Simulation summary

## Ca7Ag24CuF48 (space group Cmm2)
DFT (r2SCAN) results
D_calc: 5.07 g cm⁻³
decomposition energy ΔEd (compound minus competing phases): 71 meV per atom
cohesive energy (E_coh): 3.60 eV/atom

## Cu24Ge7Se (space group Imm2, #44)
DFT (PBEsol) results
shear modulus: 47 GPa
Young modulus: 127 GPa

## Y15Ge32 (space group P321, #150)
DFT (r2SCAN) results
bulk modulus: 76 GPa

## Hf2V2Si3 (space group P2_1/c, #14)
DFT (r2SCAN) results
bulk modulus: 175 GPa

## CuBO2 (space group I-42d, #122), (1 1 1) slab
r2SCAN+U results
remark: may be polar
surface energy per unit area: 1.0 J/m2

## Sr3(BO3)2 (strontium orthoborate) (space group R-3c, #167)
an estimate of Ce³⁺'s light (r2SCAN+U ΔSCF and a learned potential's force constants) results
Ce(III) luminescence Stokes shift (est.): 0.34 eV
predicted full width at half maximum of each of the two Ce³⁺ emission sub-bands at 300 K: 231 meV

## Ni22Ge7Se4 (space group Amm2, #38)
r2SCAN+rVV10 results
remark: the magnetic order is undecided
largest atomic magnetic moment: 0.19 Bohr magnetons
magnetisation μ0M: 0.01 T
absolute spin polarisation at the Fermi level: 6 %
energy gain of the FM state over the most stable alternative spin configuration: 0.0 meV per magnetic atom

## SrZrVGeO (space group P4/nmm, #129)
DFT (r2SCAN) results
net magnetic moment μ: 0.0 μ_B/atom

## HgBeTe2 (space group I-42d)
DFT (r2SCAN) results
net magnetic moment μ: 0.0 μ_B/atom

## Li11CuMo6O24 (space group P1, #1), (0 1 -1) slab
DFT (r2SCAN) results
surface energy per unit area: 0.4 J/m2

## Li2MgGeTe4 (space group I-42m, #121)
r2SCAN+rVV10 results
bulk modulus: 30 GPa

## LuV31C31H (space group I4mm, #107)
DFT (r2SCAN) results
D_calc: 6.11 g cm⁻³
decomposition energy ΔEd (compound minus competing phases): 87 meV per atom
cohesive energy (E_coh): 6.58 eV/atom
electronic density of states at the Fermi level N(EF): 0.53 per eV per atom

## Nd2AlN3 (space group C2/c, #15)
DFT (r2SCAN) results
D_calc: 6.79 g cm⁻³
decomposition energy ΔEd (compound minus competing phases): 47 meV per atom

## antiperovskite Sr3BiN
r2SCAN+rVV10 results
E_form: -1.1 eV/atom

## K3BaSc4AsSe7 (space group Cm)
DFT (r2SCAN) results
E_form: -1.8 eV/atom

## LiPrSi2O6 (space group C2/c), (111) surface
DFT (r2SCAN) results
surface energy per unit area: 0.8 J/m2

## KCaF3 (space group Pnma)
DFT (r2SCAN) results
E_form: -3.7 eV/atom

## NiAu2Tl3In3 (space group P-62m, #189)
DFT (PBEsol) results
D_calc: 12.02 g cm⁻³
decomposition energy ΔEd (compound minus competing phases): 121 meV per atom
electronic density of states at the Fermi level N(EF): 0.51 per eV per atom

## TmRhGe (space group Pnma, #62)
DFT (r2SCAN) results
volume: 18 Å3/atom

## Ac6O5I6 (space group Pmm2, #25)
hybrid DFT (HSE06) results
calculated energy gap: 1.0 eV

## CsYAc2Sb2Te2 (space group R-3m, #166), (01-18) slab
r2SCAN+rVV10 results
surface energy per unit area: 0.5 J/m2

## BaCd4Al12S21 (space group Fmm2, #42), neutral vacancy on the Cd sublattice, Cd-rich conditions
r2SCAN+rVV10 results
ΔEf: -0.2 eV

## Be2GeSiN4 (space group Pc, #7), (0 1 0) slab
DFT (r2SCAN) results
surface energy per unit area: 2.3 J/m2

## CsCl-type MgRh
r2SCAN+rVV10 results
volume: 15 Å3/atom
measured: volume = 14.88 Å³/atom (diffraction)

## LiTiAl6 (space group P4/mmm, #123)
DFT (r2SCAN) results
calculated energy gap: 0.0 eV

## TaNi2Cu (space group C2/m)
DFT (r2SCAN) results
shear modulus: 72 GPa
Young modulus: 193 GPa

## LiMg3IrPtGa2 (space group P-3m1, #164), nonmagnetic calculation
r2SCAN+rVV10 results
volume: 17 Å3/atom

## K2Pb2Te3 (space group I2_13, #199)
r2SCAN+rVV10 results
volume: 35 Å3/atom

## Ac2MgZrTe6 (space group P21/c)
hybrid DFT (HSE06) results
calculated energy gap: 1.2 eV

## YTa3O9 (space group Pmc2_1, #26)
DFT (r2SCAN) results
E_form: -3.3 eV/atom

## BaCaSn2 (space group Pmmn, #59)
DFT (r2SCAN) results
volume: 35 Å3/atom

## TaC (tantalum carbide) (space group P6_3/mmc, #194)
DFT (r2SCAN) results
net magnetic moment μ: 0.0 μ_B/atom